Simulation summary

* LiBaLuO3 in Cmcm: r²SCAN volume 14.1 Å³/atom
* Y2FeIr4Si3 in P-4m2: r²SCAN volume 16.6 Å³/atom
* ordered Ta₀.₅Nb₀.₅Au₂ in Cmmm, orthorhombic: r²SCAN volume 17.4 Å³/atom
* KCuZnS2 in Cmme: r²SCAN volume 22.1 Å³/atom
* YCmO₄ in R3̄m, rhombohedral: r²SCAN volume 12.9 Å³/atom
* Ni₃CuGe in Cmcm, orthorhombic: r²SCAN volume 11.2 Å³/atom
* Fe6OF11 in P1: r2SCAN+U volume 12.0 Å³/atom
* RbKNa₂S₂ in P4mm, tetragonal: r2SCAN+rVV10 volume 26.3 Å³/atom
* EuGd₂BeO₅ in P2₁/c, monoclinic: r²SCAN volume 12.0 Å³/atom [lab value: volume = 12.01 Å³/atom (diffraction)]
* Ba₂AgZn₇ in P4̄m2, tetragonal: r²SCAN volume 22.2 Å³/atom
* Rb₃PuF₆ in P2₁/c, monoclinic: r²SCAN volume 21.9 Å³/atom
* Rh₂Pt in Pnma, orthorhombic: r²SCAN volume 14.2 Å³/atom
* Ba₃Sr₆Ag in P2₁/m, monoclinic: r²SCAN volume 54.3 Å³/atom
* Na₃BaSr₂As₂P in Amm2, orthorhombic: r2SCAN+rVV10 volume 27.2 Å³/atom
* Zr₃Rh₂IrAl₃ in P6̄2m, hexagonal: r²SCAN volume 17.2 Å³/atom
* Cu3Ag2Au2 in C2/m: r²SCAN volume 15.0 Å³/atom